Simulation summary

At the SevenNet-l3i5 (machine-learned potential) level, TaAlO$_{4}$ (space group P1, No. 1) shows a mean atomic volume of 12.9 A^3/atom. In the lab, TaAlO4 (C2/m) shows a volume of 11.73 Å³/atom (diffraction).
According to PET-OMat-S (machine-learned potential), CdPbTe$_{2}$ (space group R$\bar{3}$m, No. 166) (+1.5% (0001) biaxial strain) has a strain energy E$_{s}$ of 2.670 meV atom⁻¹ and a direction-averaged in-plane stress σ$_{ip}$ (positive for tension) of 0.845 GPa.
At the DFT (PBEsol) level, SnGe$_{3}$Si$_{2}$N$_{8}$ (space group Pm, No. 6) shows a minimum first-shell coordination distance d$_{min}$ of Si of 1.744 angstrom and a longest Si–X distance (X = first-shell neighbor) of 1.811 angstrom.
According to DFT (PBEsol), beta-SrSi$_{2}$ (-0.75% (001) biaxial strain) has a density of states within about 0.2 eV of the Fermi energy of 0.273 states/eV per atom, a strain energy E$_{s}$ of 0.951 meV atom⁻¹ and a direction-averaged in-plane stress σ$_{ip}$ (positive for tension) of -0.869 GPa.
According to DFT (PBE), In (space group Im$\bar{3}$m, No. 229) has a mean atomic volume of 27.8 A^3/atom. In the lab, In (I4/mmm) shows a volume of 26.02 Å³/atom (diffraction).
According to PET-OMat-S (machine-learned potential), Al$_{4}$CuNi$_{3}$ (space group P4/mmm, No. 123) (-1.5% [001] uniaxial strain) has a strain energy E$_{s}$ of 0.717 meV atom⁻¹ and a uniaxial stress (tension positive) of -1.340 GPa.
At the Stillinger-Weber (force field) level, ZnCd$_{5}$S$_{3}$Se$_{3}$ (space group P3m1, No. 156) shows a Hill shear modulus of 36.64 GPa, a Hill Young's modulus E$_{H}$ of 91.57 GPa, a c$_{11}$ of 113.3 GPa, a c$_{12}$ of 36.56 GPa, a c$_{13}$ of 32.99 GPa and a c$_{33}$ of 116.5 GPa.
At the DFT (PBEsol) level, In3GaAl2N6 (space group Cm) (-1% uniaxial strain along [100]) shows a theoretical electronic band gap of 0.71 eV.
At the r2SCAN meta-GGA level, rhombohedral In2GaAlSb4 (space group R3m, #160) (remark: doubtful: so small a gap may close between the k-points) shows a theoretical electronic band gap of 0.08 eV.
At the DFT (PBEsol) level, FeMnBa$_{2}$O$_{6}$ (space group P4/mmm, No. 123) (+3% (001) biaxial strain) shows a density of states within about 0.2 eV of the Fermi energy of 0.294 states/eV per atom, a spin polarization near the Fermi level of 61.72 %, a maximum spin magnetic moment on a single atom of 2.692 μ_B and a direction-averaged in-plane stress σ$_{ip}$ (positive for tension) of 7.527 GPa.
According to DFT (PBE), PtCo$_{2}$Fe$_{3}$ (space group P2/m, No. 10) (+1.5% (001) biaxial strain) has a mean atomic volume of 12.6 A^3/atom.
At the HSE06@PBE level, a nanosheet of SnO (uniaxially strained by -3% along a shortest lattice vector) shows a theoretical electronic band gap of 3.88 eV.